First-principles data

PET-OMat-S (machine-learned potential) predicts that SrCaSn2TeS3 (#6) has an atomic volume of 29.0 Å³/atom.

HSE06 predicts that Pt2AuCu5 (#139) has a formation energy of -0.16 eV/atom.

LDA predicts that Si2Sb2TeSe5 (P1) (at 3 GPa) has a calculated energy band gap of 0.27 eV.

r²SCAN gives KRbNaBiF6 (F-43m) an atomic volume of 17.9 Å³/atom.

r²SCAN predicts that magnesium telluride (MgTe) (#8) has an atomic volume of 33.8 Å³/atom. Experimentally, MgTe (P63mc) has a volume of 33.00 Å³/atom (diffraction).

LDA gives vanadium pentafluoride (VF5) (#9) (at 2 GPa) (remark: without LO-TO splitting) a highest-frequency Γ mode without LO–TO splitting of 840 cm⁻¹.

HSE06 gives MgCdO2 (#160) an atomic volume of 14.1 Å³/atom.

PBEsol gives Fe3Ni4Ga (#123) a softest optical mode frequency at q = 0 (negative if unstable) of 140.1 cm⁻¹.

sX-LDA gives CaIn2PbBr6 (R3) a calculated lowest direct band-gap energy E_dir of 3.418 eV.

AM05 gives Pb3SnSTe3 (R3m) (+2% uniaxial strain along [0001], other dimensions held) a strain energy of 2.382 meV atom⁻¹ and a σ_uniaxial (tensile > 0) of 1.142 GPa.

r²SCAN predicts that HfV2O4 (#141) has a softest optical mode frequency at q = 0 (negative if unstable) of 39.42 cm⁻¹.

GW (G₀W₀@PBE) gives vacancy-ordered double perovskite rubidium hexabromotellurate (#225) a calculated energy band gap of 3.21 eV. In the lab, it shows an optical gap of 2.07 eV (powder, UV-visible absorption edge).

r²SCAN predicts that InGaB3As5 (#8) has an atomic volume of 17.8 Å³/atom.

LDA gives Li2TeF6 (P-31m) (remark: without LO-TO splitting) a highest-frequency Γ mode without LO–TO splitting of 536 cm⁻¹.

PBEsol predicts that Co5Al4Ge (#123) has a K_0 of 192 GPa.

MACE-MPA-0 (machine-learned potential) gives LuTiSn (#129) a softest optical mode frequency at q = 0 (negative if unstable) of 51.54 cm⁻¹.

PBEsol predicts that SrMgAl3 (#119) has a formation energy of -0.19 eV/atom.

HSE06+D3(BJ) gives HfZrSnTe6 (#149) a calculated energy band gap of 0.00 eV.

HSE06 predicts that Cu2Si (#63) has an atomic volume of 12.3 Å³/atom.

PBEsol gives AgH3NI (#11) a direction-averaged optical dielectric constant of 4.336 and a static refractive index n(0) averaged over directions of 2.082.

r²SCAN+rVV10 predicts that TiS (P63/mmc) (-3.6% uniaxial strain along [1-100]) has an atomic volume of 14.5 Å³/atom. Experiment gives unstrained TiS (P63/mmc) a volume of 15.18 Å³/atom (diffraction).

HSE06 gives tin dioxide (SnO2) (#12) an a-axis lattice constant of 12.98 Å, a b lattice parameter of 3.960 Å, a unit-cell parameter c of 6.799 Å, a mass density of 5.987 g/cc, an avg. NN distance r_NN of 1.982 Å and a β (conventional cell) of 107.0 degrees. When SnO2 (tetragonal, hexagonal or orthorhombic) is measured, the density is 6.95 g/cm³.

PBEsol+DMFT predicts that Mg2PdO4 (Cmmm) has a highest long-lived on-site d-electron moment in the paramagnetic (PM) phase of 0.029 μ_B and a maximum short-time (τ = 0) d-shell moment of 1.096 μ_B.

r²SCAN gives Cd3HgSe3Te (P3m1) (remark: without LO-TO splitting) a highest-frequency Γ mode without LO–TO splitting of 186 cm⁻¹.

r²SCAN predicts that CaMgIn (P4/nmm) (remark: without LO-TO splitting) has a highest-frequency Γ mode without LO–TO splitting of 237 cm⁻¹.

PBEsol predicts that α-sodium aluminate has a calculated lowest direct band-gap energy E_dir of 4.999 eV.

BEEF-vdW predicts that LaPt3Zn2 (P6/mmm) has a formation energy of -0.82 eV/atom.

PBEsol gives Zr3RhZn3Ge2 (P-62m) an atomic volume of 16.6 Å³/atom.

r²SCAN gives ScCoH6 (R-3m) (remark: without LO-TO splitting) a highest-frequency Γ mode without LO–TO splitting of 2081 cm⁻¹.

r²SCAN predicts that MnRuNiAl (#216) (+1.5% uniaxial strain along [001]) has a mean density of states in a window of roughly ±0.2 eV centred on E_F of 0.398 states/eV per atom, a mean Fermi velocity ⟨v_F⟩ of 1.989 10⁵ m/s, a spin polarization near E_F of 75.30 %, a maximum spin magnetic moment on a single atom of 3.496 μ_B, a strain energy of 1.687 meV atom⁻¹ and a σ_uniaxial (tensile > 0) of 2.758 GPa.

PBEsol+U gives magnesium metavanadate (MgV2O6) (#12) an atomic volume of 13.2 Å³/atom. When MgV2O6 (C2/m) is measured, the volume is 11.28 Å³/atom (diffraction).

MACE-MPA-0 (machine-learned potential) gives LaYCu2O6 (#155) a maximum zone-centre phonon frequency ω_max of the modelled cell of 520.4 cm⁻¹.